Compound; Space group; Case; Theory; Result; experiment
Rh; Fm-3m; -; SCAN; "G (polycrystalline average) 171 GPa; E_iso 430 GPa; Poisson's ratio (polycrystalline average) 0.256; elastic stiffness constant C11 469 GPa; elastic stiffness constant C12 206 GPa; elastic stiffness constant C13 206 GPa"; shear modulus = 150 GPa (fcc), Young's modulus = 372 GPa (298 K), Poisson's ratio = 0.26 (fcc, 293 K), C11 = 413 GPa (single crystal), C12 = 194 GPa (fcc, 300 K)
tetragonal sodium thiophosphate; -; -; PBE+D3; "a-axis lattice constant 6.832 Å; c lattice constant 6.956 Å"; a = 6.954, c = 7.088 Å (298 K, powder XRD)
NaSb; P21/c; -; r2SCANh; V/N 29.7 Å³ per atom; volume = 29.80 Å³/atom (diffraction)
RbCuZrSe3; Cmcm; -; BEEF-vdW; "a-axis lattice constant 3.956 Å; cell parameter along the b axis 15.642 Å; c lattice constant 10.314 Å"; a = 3.895 Å (single crystal, 293 K, single-crystal X-ray diffraction, on the paper's own axes)
silicon (Si); -; -; vdW-DF-cx; "TO phonon wavenumber at the Brillouin zone centre 509 cm^-1; LO(Γ) frequency 509 cm^-1"; zone-centre TO phonon = 518 cm⁻¹ (300 K), zone-centre LO phonon = 15.53 THz (degenerate LO and TO at zone centre)
Cs3Nb2AsSe11; Cc; on the r2SCAN+rVV10 structure; HISS; theoretical Eg^dir 2.34 eV; -
EuIrGe3; I4mm; -; r2SCAN+D4; heat of formation -0.65 eV per atom; -
FeB-type TiSi; Pnma; -; GGA-PBEsol; "a-axis lattice constant 6.457 Å; cell parameter along the b axis 3.620 Å; c lattice constant 4.964 Å"; a = 6.55, b = 3.64, c = 4.99 Å (published cell of synthetic TiSi, on the paper's own axes)